crystal & space group & system & theory & remark & result & measured \\
\hline
TaZr4W5 & P4/mmm & on the lattice of TaNb4W5 & PET-MAD-S 1.6 (machine-learned potential) & - & elastic stiffness constant C44 45.44 GPa; Poisson's ratio (Hill) 0.441; isotropic aggregate VP 3.756 km s⁻¹; speed of sound (shear waves, polycrystal) 1.224 km s⁻¹; Debye temperature derived from elastic moduli 161.3 K & - \\
Fe₄MnPd₃ & #123 & - & PBEsol & - & formation enthalpy 0.08 eV/atom & - \\
FeIr₃ & #194 & - & HSE06 & not the ground state; doubtful & atomic volume 13.8 Å³ per atom & - \\
AlIr₆Mg₅ & #71 & - & PET-OMat-S (machine-learned potential) & - & atomic volume 14.9 Å³ per atom & - \\
La2Rh3Cd & R-3m & - & HSE06 & - & frequency of the lowest Γ-point optical mode (negative values denote imaginary frequencies) 30.67 cm^-1 & - \\
BeCdHgSe₃ & #156 & -0.5% isotropic strain within the (0001) plane & GLLB-SC & - & electron effective mass m* 0.09 m0 & - \\
Ca₃MgMo₄O₁₆ & #5 & - & PBEsol & - & calculated energy gap 2.75 eV & - \\
Co₆Fe₅In & #71 & +1.6% isotropic strain within the (001) plane & HISS & - & magnetic moment per atom 2.10 μB/atom & - \\
IrMoO₉Ti & #99 & - & r2SCAN & - & formation enthalpy -1.47 eV/atom & - \\
Al₂C₂CrNb₃ & #156 & - & PET-OMat-S (machine-learned potential) & - & elastic stiffness constant C44 126.1 GPa; Poisson's ratio (Hill) 0.232; isotropic aggregate VP 7.014 km s⁻¹; speed of sound (shear waves, polycrystal) 4.145 km s⁻¹; Debye temperature derived from elastic moduli 567.7 K & - \\
HgSeSn₄Te₄ & #107 & [110], [001] shear strain component = +1.5% & r2SCAN+rVV10 & - & calculated energy gap 0.00 eV & - \\
MoN₂V & #25 & - & r2SCAN & - & unit-cell parameter a 2.737 Å; b 2.813 Å; length of lattice vector c 4.852 Å; density 7.774 g cm⁻³; average nearest-neighbour interatomic distance 2.107 Å & - \\
C₂CuSc₂ & #12 & -3% [001] uniaxial strain & PBEsol & - & density of states within about 0.2 eV of the Fermi energy 0.416 states/eV per atom; strain-induced change in total energy 3.033 meV/atom; uniaxial stress (tension positive) -2.407 GPa & - \\
SrCaAs4 & C2/m & - & AM05 & doubtful: it includes the strain energy of another functional's geometry & formation enthalpy -0.62 eV/atom & - \\
AuC₂Hf₄Hg & #187 & - & MACE-MPA-0 (machine-learned potential) & - & atomic volume 16.9 Å³ per atom & - \\
Co₃Eu₂RuSi₄ & #21 & +3% [010] uniaxial strain, lateral dimensions fixed & PBEsol & - & magnetic moment per atom 1.36 μB/atom & - \\
PbGe2Te3 & P21/m & - & vdW-DF2 & doubtful: it includes the strain energy of another functional's geometry & formation enthalpy 0.01 eV/atom & - \\
AlMgNi₂ & #123 & - & PBEsol & - & atomic volume 12.7 Å³ per atom & - \\
americium(III) oxybromide & - & sheet & HSE06 & - & ionization potential (IP) 6.58 eV & - \\
C₄N₅S₃ & #2 & P = 1 GPa & r2SCAN+D3(BJ) & - & unit-cell parameter a 4.075 Å; b 8.271 Å; length of lattice vector c 9.740 Å; density 2.311 g cm⁻³; average nearest-neighbour interatomic distance 1.427 Å; shortest S–neighbor distance in the first coordination shell 1.618 Å & C4N5S3 (P-1): a = 4.446, b = 8.407, c = 9.671 Å (single crystal, 293 K, single-crystal X-ray diffraction, on the paper's own axes) \\
Mo2STe3 & P3m1 & P3m1 order with 18% unlike pairs & rev-vdW-DF2 & - & density 7.189 g cm⁻³; average nearest-neighbour interatomic distance 2.631 Å; unit-cell parameter a 3.444 Å; length of lattice vector c 27.29 Å & - \\
MnNbSe₃ & #11 & - & HSE06 & - & calculated energy gap 0.00 eV & - \\
ordered VPtSe₂.₅Te₁.₅ & #156 & - & LDA & doubtful: the average over energy may be far from the value at the Fermi level itself, and can even change the other way & density of states within about 0.4 eV of the Fermi energy 0.626 states/eV per atom & - \\
barium zirconium oxide & #140 & - & HSE06 & - & calculated smallest direct gap 4.733 eV; elastic stiffness constant C11 279.9 GPa; elastic stiffness constant C12 94.95 GPa; elastic stiffness constant C13 92.99 GPa; elastic stiffness constant C33 321.8 GPa & BaZrO3 (cubic perovskite, Pm-3m): smallest direct gap = 4.86 eV (UV-visible transmittance) \\